Within r²SCAN, gallium tantalate [Pbcn] is found to have an a of 4.504 Å, a b of 11.59 Å and a lattice constant c of 4.851 Å. Ca substituting for Mg (next to 3 Ni and 5 Rh) in Mg4Rh3Ni [R-3m] (1 in 16) was studied in r²SCAN, where its a equals 4.373 Å, its lattice constant c equals 21.41 Å, its average bond length at the dopant site (8 nearest neighbors) equals 2.756 Å and its relative change in mean atomic volume equals 2.048 %. Within r²SCAN, an antimony-for-tin substitution (Sb$_{Sn}$) in Cs$_2$SnHgBr$_6$ [Fm$\bar{3}$m] (1 of 4 replaced) is found to have an a of 11.41 Å and an average bond length at the dopant site (6 nearest neighbors) of 2.787 Å. monoclinic strontium orthosilicate was studied in HSE06, where its a equals 5.694 Å, its b equals 7.086 Å, its lattice constant c equals 11.01 Å and its conventional unit-cell parameter β equals 117.7 °. As measured, it has a = 5.661, b = 7.081 Å (298 K, synchrotron powder X-ray diffraction, on the paper's own axes). Ba2HfS4 [P21/m] was studied in HSE06, where its a equals 7.272 Å, its b equals 7.079 Å and its lattice constant c equals 8.835 Å. S substituting for N (next to 5 Hf and 1 Zr) in Hf5ZrC3N3 [Amm2] (8.33% S) was studied in r²SCAN, where its a equals 4.620 Å, its b equals 4.620 Å, its lattice constant c equals 13.90 Å, its average bond length at the dopant site (6 nearest neighbors) equals 2.476 Å and its relative change in mean atomic volume equals 1.909 %. Within r²SCAN, Si substituting for Ga (site 3 of 4) in Ga4Al3AsSb6 [Cm] (1 in 12) is found to have an a of 7.474 Å, a b of 4.326 Å, a lattice constant c of 24.64 Å, an average bond length at the dopant site (4 nearest neighbors) of 2.632 Å and a relative change in mean atomic volume of 0.231 %. A (001)-oriented film of Ag$_2$Cu$_3$Al (thickness: approx. 13 Å, indexing: ordered cell) was studied in PBEsol, where its a equals 2.803 Å, its b equals 4.477 Å, its average nearest-neighbor distance equals 2.557 Å and its thickness d from the bottommost to the topmost atom equals 11.00 Å. A two-dimensional crystal of hafnium molybdate was studied in r²SCAN, where its a equals 5.862 Å and its thickness d from the bottommost to the topmost atom equals 6.912 Å. Within r²SCAN, a silicon-for-phosphorus substitution (Si$_{P}$) (site 2 of 3) in In$_3$Ga$_4$P$_3$As$_4$ [Cm] (1 of 9 replaced) is found to have an a of 7.043 Å, a b of 4.066 Å, a lattice constant c of 23.67 Å, an average bond length at the dopant site (4 nearest neighbors) of 2.479 Å and a relative change in mean atomic volume of 0.240 %. Within r2SCAN+D3(BJ), ordered In$_{0.75}$Ga$_{0.25}$Se$_{0.5}$S$_{0.5}$ [Pm] is found to have an a of 6.717 Å, a b of 3.871 Å and a lattice constant c of 16.42 Å. Within r²SCAN, Ni3Ge [P63/mmc] is found to have an a of 5.023 Å and a lattice constant c of 4.040 Å.